We ran DD-RSH-CAM on LaSc₂F₃At₆ [Cm, No. 8] and found that its calculated smallest direct gap is 2.825 eV.
We ran PET-OMat-S (machine-learned potential) on Al₄PBiSb₂ [P4̄m2, No. 115] and found that its C44 is 37.21 GPa, its Poisson's ratio (Voigt–Reuss–Hill average) is 0.268, its isotropic aggregate V_P is 4.535 km/s, its polycrystalline shear wave velocity is 2.554 km/s and its θ_D from the mean sound velocity is 277.6 K.
When β-indium monoselenide (+1% uniaxial strain along [11-20]) is calculated with HSE06+D3 (remark: without LO-TO splitting), the top zone-centre optical mode is 228 1/cm. Experiment gives unstrained InSe (P63/mmc) a highest zone-centre phonon of 227 cm⁻¹ (micro-Raman at room temperature).
We ran PBEsol on the iron silicide Fe₃Si₄ [I4/mmm, No. 139] and found that its C13 is 134.5 GPa, its C33 is 408.8 GPa, its C44 is 49.96 GPa, its largest atomic spin magnetic moment is 0.764 Bohr magnetons, its Poisson's ratio (Voigt–Reuss–Hill average) is 0.341 and its isotropic aggregate V_P is 7.290 km/s.
We ran rSCAN on ZrAu₆Al intermetallic [P4/mmm, No. 123] and found that its mean density of states in a window of roughly ±0.2 eV centred on E_F is 0.553 states/eV per atom.
We ran PBEsol on ordered TaW₀.₅Mo₀.₅ [F4̄3m, No. 216] and found that its mean density of states in a window of roughly ±0.2 eV centred on E_F is 0.693 states/eV per atom, its average Fermi velocity is 6.898 10⁵ m/s, its Voigt–Reuss–Hill shear modulus is 81.49 GPa, its Young's modulus (Voigt–Reuss–Hill average) is 221.0 GPa, its C11 is 392.9 GPa and its C12 is 187.0 GPa.
When NaGaSTe [Cc, No. 9] is calculated with HSE06 (remark: without LO-TO splitting), the top zone-centre optical mode is 358 1/cm.
When the niobium platinum sulfide NbPt₃S₈ [P3̄m1, No. 164] is calculated with rVV10, the mean density of states in a window of roughly ±0.4 eV centred on E_F is 0.352 states/eV per atom, the Voigt–Reuss–Hill shear modulus is 22.96 GPa, the Young's modulus (Voigt–Reuss–Hill average) is 59.26 GPa, the C11 is 135.3 GPa, the C12 is 59.38 GPa and the C13 is 26.53 GPa.
We ran r²SCAN+D4 on AgGaSe₂O₈ [C2/m, No. 12] and found that its frequency of the lowest Γ-point optical mode (negative values denote imaginary frequencies) is 54.33 1/cm, its ε_∞ (isotropic average) is 3.350 and its static refractive index n(0) averaged over directions is 1.830.
We ran PBEsol on Sn₂Cd₂SSe₃ [R3m, No. 160] and found that its cell volume per atom is 23.6 Å³/atom.
When gallium arsenate (GaAsO₄) [C222₁, No. 20] is calculated with LDA, the cell volume per atom is 13.6 Å³/atom. Measurements on GaAsO4 (P3121) find a volume of 13.61 Å³/atom (173 K, diffraction).
We ran PBEsol on β-lutetium pyrosilicate and found that its bulk modulus K is 154 GPa.
When ordered Sb₂Te₀.₅Se₂.₅ [Cm, No. 8] is calculated with rVV10, the Voigt–Reuss–Hill shear modulus is 21.88 GPa, the Young's modulus (Voigt–Reuss–Hill average) is 54.91 GPa, the Poisson's ratio (Voigt–Reuss–Hill average) is 0.255, the isotropic aggregate V_P is 3.406 km/s, the polycrystalline shear wave velocity is 1.954 km/s and the θ_D from the mean sound velocity is 209.7 K.
We ran r²SCANh on the sodium calcium lutetium hydride NaCaLuH₆ [P6̄, No. 174] (-1.5% biaxial strain in the (0001) plane) and found that its calculated smallest direct gap is 4.811 eV.
We ran LDA on L12 FePd₃ [Pm3̄m, No. 221] and found that its magnetic moment per atom is 1.05 μB/atom. When it is measured, the saturation moment per atom is 1 μB (Cu3Au type, approximate value).
When Mg2Cd3SSe4 [Imm2] is calculated with WC, the effective mass of electrons is 0.12 m_0.